GGA-PBE run on Li6O2ClBr [P4/mmm] finished: C33 = 88.75 GPa, C44 = 44.46 GPa, ν (Hill average) = 0.208, vL (polycrystal) = 6.264 km/s, S-wave velocity of the polycrystalline material = 3.803 km/s, Debye temperature derived from elastic moduli = 543.5 K
vdW-DF2 run on B2NP [P-6m2] finished: C33 = 36.66 GPa, C44 = 5.62 GPa, ν (Hill average) = 0.313
r²SCAN run on tin(IV) nitride (Sn3N4) [P31c] finished: C33 = 200.1 GPa, C44 = 46.17 GPa
GGA-PBE run on CoCuIn3 [P3m1] finished: C33 = 182.5 GPa, C44 = 44.06 GPa, ν (Hill average) = 0.292, vL (polycrystal) = 4.170 km/s, S-wave velocity of the polycrystalline material = 2.259 km/s, Debye temperature derived from elastic moduli = 281.2 K
PW91 run on wurtzite aluminium antimonide finished: C33 = 106.4 GPa, C44 = 23.33 GPa
LDA run on rutile tungsten(IV) oxide [P42/mnm] finished: C33 = 560.7 GPa, C44 = 158.0 GPa, ν (Hill average) = 0.293
GGA-PBE run on YGa2N3 [P-3m1] finished: C33 = 367.0 GPa, C44 = 73.96 GPa, ν (Hill average) = 0.318, vL (polycrystal) = 6.462 km/s, S-wave velocity of the polycrystalline material = 3.337 km/s, Debye temperature derived from elastic moduli = 493.7 K
PBE+D3(BJ) run on Li3Ag [P63/mmc] finished: C33 = 65.64 GPa, C44 = 15.08 GPa, ν (Hill average) = 0.280, vL (polycrystal) = 3.882 km/s, S-wave velocity of the polycrystalline material = 2.147 km/s, Debye temperature derived from elastic moduli = 285.3 K
LAK run on beryllium selenate (BeSeO4) [I-4] finished: C33 = 82.69 GPa, C44 = 36.01 GPa, ν (Hill average) = 0.179, vL (polycrystal) = 4.781 km/s, S-wave velocity of the polycrystalline material = 2.988 km/s, Debye temperature derived from elastic moduli = 418.3 K
GGA-PBEsol run on KLi2AsO4 [I-42m] finished: C33 = 71.39 GPa, C44 = 31.84 GPa, ν (Hill average) = 0.260, vL (polycrystal) = 5.580 km/s, S-wave velocity of the polycrystalline material = 3.179 km/s, Debye temperature derived from elastic moduli = 455.0 K
GGA-PBEsol run on scandium(III) oxide (Sc2O3) [R-3] finished: C33 = 205.8 GPa, C44 = 68.30 GPa, ν (Hill average) = 0.264, vL (polycrystal) = 8.337 km/s, S-wave velocity of the polycrystalline material = 4.720 km/s, Debye temperature derived from elastic moduli = 680.0 K; vs experimental value: Sc2O3 (Ia-3): Poisson's ratio = 0.288 (polycrystal, 99.8% dense, ultrasonic pulse-echo), longitudinal speed of sound = 8.803 km/s (polycrystal, 99.8% dense, ultrasonic pulse-echo), transverse speed of sound = 4.8 km/s (at room temperature, by ultrasonic pulse-echo, on a polycrystal)
PBE+D4 run on Al3As2Sb [I-4m2], with the lattice vectors of Ga3As2Sb finished: C33 = 96.89 GPa, C44 = 46.66 GPa, ν (Hill average) = 0.264, vL (polycrystal) = 5.387 km/s, S-wave velocity of the polycrystalline material = 3.052 km/s, Debye temperature derived from elastic moduli = 346.3 K
GGA-PBEsol run on Nb2ZrCN2 [P3m1] finished: C33 = 462.6 GPa, C44 = 221.0 GPa, ν (Hill average) = 0.263, vL (polycrystal) = 8.183 km/s, S-wave velocity of the polycrystalline material = 4.644 km/s, Debye temperature derived from elastic moduli = 688.4 K
GGA-PBE run on PtRu5 [P-6m2] finished: C33 = 555.7 GPa, C44 = 126.8 GPa, ν (Hill average) = 0.279, vL (polycrystal) = 6.091 km/s, S-wave velocity of the polycrystalline material = 3.370 km/s, Debye temperature derived from elastic moduli = 462.5 K
BLYP run on Sc2YN3 [I4/mmm] finished: C33 = 319.7 GPa, C44 = 140.3 GPa, ν (Hill average) = 0.195, vL (polycrystal) = 8.507 km/s, S-wave velocity of the polycrystalline material = 5.235 km/s, Debye temperature derived from elastic moduli = 730.2 K
GGA-PBEsol run on TaLi7O6 [R3] finished: C33 = 182.7 GPa, C44 = 77.81 GPa, ν (Hill average) = 0.247, vL (polycrystal) = 6.521 km/s, S-wave velocity of the polycrystalline material = 3.781 km/s, Debye temperature derived from elastic moduli = 597.2 K
PBE+D3(BJ) run on 4H-tin(IV) selenide finished: C33 = 30.82 GPa, C44 = 11.82 GPa
GGA-PBEsol run on Pt6Ge2Si [P-6] finished: C33 = 226.1 GPa, C44 = 84.03 GPa, ν (Hill average) = 0.412, vL (polycrystal) = 4.012 km/s, S-wave velocity of the polycrystalline material = 1.552 km/s, Debye temperature derived from elastic moduli = 212.6 K
r²SCAN run on Zr4HfO10 [I4/m] finished: C33 = 571.0 GPa, C44 = 70.97 GPa
GGA-PBE run on AlGaInP3 [P3m1], with the lattice vectors of InGaAlAs3 finished: C33 = 99.41 GPa, C44 = 33.00 GPa, ν (Hill average) = 0.144, vL (polycrystal) = 5.147 km/s, S-wave velocity of the polycrystalline material = 3.320 km/s, Debye temperature derived from elastic moduli = 368.2 K
GGA-PBEsol run on wurtzite LiF [P63mc] finished: C33 = 66.67 GPa, C44 = 24.56 GPa, ν (Hill average) = 0.334, vL (polycrystal) = 6.150 km/s, S-wave velocity of the polycrystalline material = 3.071 km/s, Debye temperature derived from elastic moduli = 476.9 K; vs experimental value: LiF (Fm-3m): Poisson's ratio = 0.225, Debye temperature = 740 K (0 K, calorimetric, low-temperature heat capacity); LiF (NaCl structure, Fm-3m): longitudinal speed of sound = 7.149 km/s (polycrystal, derived from elastic constants and density, VRH average), transverse speed of sound = 4.305 km/s (polycrystal, derived from elastic constants and density, VRH average)
GGA-PBE run on C40 chromium disilicide finished: C33 = 410.6 GPa, C44 = 152.2 GPa, ν (Hill average) = 0.184, vL (polycrystal) = 8.971 km/s, S-wave velocity of the polycrystalline material = 5.580 km/s, Debye temperature derived from elastic moduli = 802.6 K; vs experimental value: C33 = 385.2 GPa (single crystal), C44 = 149.1 GPa (single crystal), Poisson's ratio = 0.16 (single crystal), Debye temperature = 793 K (single crystal, from elastic constants, from the single-crystal elastic constants of Nakamura)
r2SCAN+D3(BJ) run on BiSbTe3 [R3m] finished: C33 = 33.74 GPa, C44 = 21.71 GPa, ν (Hill average) = 0.234
GGA-PBEsol run on AlNO4 [P3221] finished: C33 = 213.7 GPa, C44 = 40.89 GPa, ν (Hill average) = 0.296, vL (polycrystal) = 6.533 km/s, S-wave velocity of the polycrystalline material = 3.517 km/s, Debye temperature derived from elastic moduli = 545.8 K